Computed values

β-tellurium trioxide (-1.5% biaxial strain in the (0001) plane) was studied in LDA, where its theoretical band gap E$_g$ equals 1.04 eV. When unstrained TeO3 (VF3-type rhombohedral (phase I, beta-TeO3), R-3c) is measured, the band gap is 3.25 eV (powder).

Within HSE06, VNbN2 (P4/mmm) is found to have a theoretical band gap E$_g$ of 0.00 eV.

Within r2SCAN, chalcopyrite silver indium diselenide (I-42d) (at 1.5 GPa) is found to have a theoretical band gap E$_g$ of 0.37 eV. When AgInSe2 (I-42d) at ambient pressure is measured, the band gap is 1.23 eV (approximate).

Within optB88-vdW, trigonal SSeW (P-3m1) (-2% biaxial strain in the (0001) plane) is found to have a theoretical band gap E$_g$ of 0.30 eV. In the lab, SSeW (P3m1) shows an optical gap of 1.84 eV (film, 1 layer, photoluminescence band centre).

Within GLLB-SC, trigonal BeS$_2$Zn (P3m1) is found to have a theoretical band gap E$_g$ of 4.89 eV.

Within r2SCAN, BN (F-43m) is found to have a theoretical band gap E$_g$ of 4.96 eV. Experimentally, it has a band gap of 6.4 eV (zincblende, 300 K).

trigonal Pb$_2$STe (P3m1) was studied in SCAN, where its theoretical band gap E$_g$ equals 0.62 eV.

rhombohedral Al$_6$MoO$_{12}$ (R-3) (+1.12% shear strain between [11-20] and [1-100]) was studied in HSE06, where its theoretical band gap E$_g$ equals 3.68 eV.

cubic manganese chromite (F-43m) was studied in PBEsol, where its theoretical band gap E$_g$ equals 0.60 eV. In experiments on MnCr2O4 (Fd-3m), the band gap is 2.5 eV (single crystal, 10 K, optical conductivity onset from reflectivity).

Within PBEsol, hexagonal Bi$_2$GaInO$_6$ (P-6m2) is found to have a theoretical band gap E$_g$ of 1.17 eV.

Within HSE06@PBE, tetragonal BrIK$_2$ (P4/mmm) is found to have a theoretical band gap E$_g$ of 3.99 eV.

Within B3PW91, 2H-tungsten diselenide (+4.5% shear strain between [1-100] and [0001]) is found to have a theoretical band gap E$_g$ of 1.78 eV. Measurements on unstrained WSe2 (P63/mmc) find a band gap of 1.2 eV (indirect).

Within optB86b-vdW, Ga3PAs2 (P3m1) (+1.5% biaxial strain in the (0001) plane, other dimensions held) is found to have a theoretical band gap E$_g$ of 0.27 eV.

Within LDA, tetragonal BCPd$_4$ (I422) is found to have a theoretical band gap E$_g$ of 0.00 eV.

Within PBE, alpha-gold monoselenide (started as C2/m (form 2)) is found to have a theoretical band gap E$_g$ of 0.00 eV. When AuSe (β, C2/m) is measured, the band gap is 0.7 eV (bulk).

tetragonal lutetium nickel borocarbide (I4/mmm) was studied in PBE+SOC, where its theoretical band gap E$_g$ equals 0.00 eV. Experiment gives it a band gap of 0 eV (a metal, no gap).

Hg2Zn2S3Se (Pm) (on the lattice of Cd2Zn2S3Se) was studied in HSE06, where its theoretical band gap E$_g$ equals 1.06 eV.

rhombohedral LaAlO3 (R-3c) was studied in HSEsol, where its theoretical band gap E$_g$ equals 5.47 eV. As measured, it has a band gap of 5.6 eV (single crystal, optical measurement).

beta-GaHO$_2$ (+1% biaxial strain in the (001) plane) was studied in PBEsol, where its theoretical band gap E$_g$ equals 3.20 eV. Experimentally, GaHO2 (Pnma) has a band gap of 5.27 eV (film).

Within HSE06@PBE, monoclinic magnesium metasilicate (C2/m) (at 6 GPa) is found to have a theoretical band gap E$_g$ of 6.58 eV. As measured, MgSiO3 (enstatite, Pbca) at ambient pressure has a band gap of 8.8 eV (300 K, normal-incidence specular reflectance).

Within LDA, orthorhombic HfN$_4$TiZr$_2$ (Pmm2) (-1.5% biaxial strain in the (001) plane) is found to have a theoretical band gap E$_g$ of 0.00 eV.

Within PBE0@PBE, GeSi15 (Amm2) is found to have a theoretical band gap E$_g$ of 1.75 eV.

Within GW (G0W0 from PBEsol), trigonal GaN$_2$Sc (P3m1) is found to have a theoretical band gap E$_g$ of 3.12 eV.

Within PBE, tetragonal barium peroxide (+1% biaxial strain in the (110) plane) is found to have a theoretical band gap E$_g$ of 2.35 eV.

monoclinic GeO$_8$Si$_3$ (C2/m) was studied in PBE, where its theoretical band gap E$_g$ equals 3.44 eV.

Within GW (G0W0 from PBE), TiSiO4 (Cmmm) is found to have a theoretical band gap E$_g$ of 2.79 eV.

trigonal NbSe$_8$Ti$_2$W (P3m1) (at 6 GPa) was studied in PW91, where its theoretical band gap E$_g$ equals 0.00 eV.

Within GW (G0W0 from PBE), trigonal Al$_3$AsP$_2$ (P3m1) is found to have a theoretical band gap E$_g$ of 1.96 eV.

tetragonal yttrium niobate (P-4m2) was studied in revPBE, where its theoretical band gap E$_g$ equals 1.65 eV. In the lab, YNbO4 (monoclinic fergusonite, C2/c) shows a band gap of 4.55 eV (powder, UV-vis diffuse reflectance).

Within BLYP, tetragonal Co$_2$GaNNi (P4/mmm) is found to have a theoretical band gap E$_g$ of 0.00 eV.

orthorhombic O$_6$Sr$_2$TiZr (Pmm2) was studied in HSE06, where its theoretical band gap E$_g$ equals 4.09 eV.

trigonal Cd$_2$SeSnTe$_2$ (P-3m1) was studied in r2SCAN, where its theoretical band gap E$_g$ equals 0.00 eV.